Computed values

r2SCAN+DMFT at 600 K with a fixed double counting gives TiFe2Al5 [I4/mmm] (double counting: fixed, kelvin: 600) a magnetic-ion share of the DMFT DOS at the gap edge where that share is smaller (0 if gapless or if a wide band sets the gap) of 0.00 %.

r²SCAN predicts that YMgRhIn3 [Pmma] has a shear modulus G of 39 GPa and an elastic modulus of 101 GPa.

r²SCAN gives the Te2SeO7(010) surface [Pmn2_1] an E_surf of 0.22 J m⁻².

r2SCAN+U gives pyrophanite (manganese titanate) [R-3] a B0 of 176 GPa. Experimentally, MnTiO3 (R-3) has a bulk modulus of 170 GPa.